r2SCAN-L gives NbRu2Cu [Fm-3m] a DOS near EF (about ±0.2 eV) of 1.210 states/eV per atom and an average Fermi velocity of 3.075 10⁵ m/s.

DFT (PBEsol) predicts that AgCuZnSiTe4 [I-4] (remark: without LO-TO splitting) has a highest phonon wavenumber at q = 0 (without LO–TO splitting) of 337 cm^-1.

DFT (PBEsol) predicts that hexagonal La2O3 [P-3m1] has a calculated band gap Eg of 3.8 eV. In experiments on it, the band gap is 5.5 eV (optical edge).

DFT (PBEsol) gives Ti2NAs [R3m] a heat of formation of -1.4 eV per atom.

DD-r2SCANH predicts that ordered Ba0.8Sr0.2O [I4/m] has a calculated band gap Eg of 4.6 eV.

HSE06 hybrid DFT gives SnPb4Se2Te3 [R3m] (remark: doubtful: it includes the strain energy of another functional's geometry) a heat of formation of -0.5 eV per atom.

DFT (PBEsol) predicts that AlPb3 [Pm-3m] has a calculated density of 9.763 g cm⁻³, an average nearest-neighbor distance of 3.391 Å, a lattice parameter a of 4.796 Å, an average distance between Pb and its 12 nearest neighbours of 3.391 Å and an average distance between Al and its 12 nearest neighbours of 3.391 Å.

HSE06 hybrid DFT predicts that Pd4Mo [R-3m] (lattice fixed to that of Ta4Mo) has a calculated band gap Eg of 0.0 eV.

N12 gives Ir4SbAs3Se4 [R3] a heat of formation of -0.5 eV per atom.

HSE06 hybrid DFT gives SnZnHg4Se4Te2 [Cm] (P = 4 GPa) a calculated band gap Eg of 0.5 eV.

DFT (PBEsol) predicts that CrTiSi3C5 [P3m1] (+0.5% (0001) biaxial strain) has an atomic volume of 11 Å³/atom.

r2SCAN meta-GGA predicts that IrGe [P2_13] (remark: without LO-TO splitting) has a highest phonon wavenumber at q = 0 (without LO–TO splitting) of 221 cm^-1.